Computed values

SOGGA11 run on trigonal Ti2TaSi2C5 [P3m1] finished: calculated energy band gap = 0.00 eV
r²SCAN+D3(BJ) run on Al2ClBr5 [Pm] (remark: doubtful) finished: direction-averaged hole mass mh (harmonic mean) = 1.957 mₑ
SOGGA run on trigonal Mo3VS7Se [P3m1] finished: average DOS within approximately ±0.4 eV of the Fermi level = 0.175 states/eV per atom, spin polarisation in the vicinity of the Fermi level = -14.79 %, maximum site-projected spin moment = 0.646 μ_B
DFT-r2SCAN run on cubic InNi2U [Fm-3m], (001) biaxial strain, ε = +1.2% finished: mass per unit volume = 11.63 g/cm3, mean NN distance = 2.794 angstrom, shortest Ni nearest-neighbour distance = 2.794 angstrom, longest Ni bond length in the first coordination shell = 2.794 angstrom, strain perpendicular to the (001) plane = -0.998 %
DFT-PBEsol run on FeCoNi3 [Cmcm] finished: net magnetic moment μ = 1.27 μ_B/atom
DFT-PBEsol run on InGa6N4As3 [R3m] finished: average DOS within approximately ±0.4 eV of the Fermi level = 0.123 states/eV per atom
mBJ run on tetragonal AgScBa2O4 [P4/mmm] finished: calculated lowest direct bandgap = 3.368 eV
PET-OMat-S (machine-learned potential) run on orthorhombic Co2MnCrZr2 [Cmcm] finished: volume per atom = 14.3 Å³ per atom
PET-OMAD-S (machine-learned potential) run on trigonal LaLi2NaP2 [P-3m1] finished: formation enthalpy = -0.91 eV per atom
r²SCAN+D3(BJ) run on Mg3Sn2ZnO6 [P4mm], at 6 GPa finished: electron band mass = 0.62 mₑ
DFT-r2SCAN run on β-B2O3 [Cmc21] finished: mass per unit volume = 3.089 g/cm3, mean NN distance = 1.426 angstrom, unit-cell edge length a = 7.824 angstrom, lattice parameter b = 4.624 angstrom, unit cell dimension c = 4.138 angstrom, shortest distance between boron and a neighbouring atom = 1.378 angstrom [experimental value: density = 3.11 g/cm³ (B2O3-II), a = 7.804 Å (powder X-ray diffraction, on the paper's own axes)]
r²SCAN0 run on In6GaP7 [R3] finished: calculated lowest direct bandgap = 2.442 eV
HISS run on Ge13SiC2 [Cm], -2% uniaxial strain along [001] finished: volume per atom = 18.9 Å³ per atom
SevenNet-0 (machine-learned potential) run on rhombohedral CuYO3 [R-3c] finished: volume per atom = 11.0 Å³ per atom
DFT-HSE06 run on cubic BiInCs2I6 [Fm-3m], (111) biaxial strain, ε = -1.5% finished: calculated energy band gap = 0.86 eV
MS2 run on tetragonal GaYO3 [P4mm] finished: calculated lowest direct bandgap = 3.809 eV
MACE-MPA-0 (machine-learned potential) run on tetragonal copper cadmium germanium selenide, -1.2% uniaxial deformation along [110] finished: strain-induced change in total energy = 0.657 meV/atom, stress along the uniaxial loading direction (positive for tension) = -0.730 GPa
DFT-r2SCAN run on scheelite lutetium vanadate, +2% uniaxial deformation along [110] finished: median of the optical transition energies = 6.814 eV, strain-induced change in total energy = 2.321 meV/atom, stress along the uniaxial loading direction (positive for tension) = 3.483 GPa
r²SCAN+D3(BJ) run on triclinic MgSb4O8 [P-1], lattice fixed to that of MgBi4O8 finished: direction-averaged hole mass mh (harmonic mean) = 1.471 mₑ
vdW-DF3-opt1 run on zinc-blende mercuric selenide [F-43m] finished: formation enthalpy = -0.14 eV per atom [experimental value: formation enthalpy = -0.2244 eV/atom (298 K)]
DFT-HSE06 run on tetragonal Be3Cd2Se5 [I-4m2] finished: calculated energy band gap = 2.74 eV
DFT-r2SCAN run on monoclinic Li4Ge2S5O [Cm] finished: direction-averaged hole mass mh (harmonic mean) = 0.907 mₑ
OFR2 run on PdSn4 [Ccce], +3% biaxial strain in the (001) plane, other dimensions held (remark: doubtful) finished: average DOS within approximately ±0.2 eV of the Fermi level = 0.431 states/eV per atom
DFT (LDA) run on tetragonal Cu3PtMg4 [P4/mmm] finished: average DOS within approximately ±0.2 eV of the Fermi level = 0.306 states/eV per atom